Within PBEsol, hexagonal zinc selenide (at 0.5 GPa) is found to have a volume of 22.3 Å^3/atom. When ZnSe (P63mc) at ambient pressure is measured, the volume is 22.39 Å³/atom (diffraction). Within PBE0@PBE, hexagonal Na3Sb [P63/mmc] is found to have a computed E_gap of 1.60 eV. Measurements on it find a band gap of 1.1 eV (α). Li2AgAu [Fm-3m, no. 225] (on the lattice of AuAgZn2) was studied in PBEsol, where its average nearest-neighbour interatomic distance equals 2.703 Å and its mean Li-site bond distance (CN = 8) equals 2.703 Å. calcium cyanamide [R-3m, no. 166] (-0.8% biaxial strain in the (0001) plane) was studied in GLLB-SC, where its computed E_g (direct) equals 7.278 eV.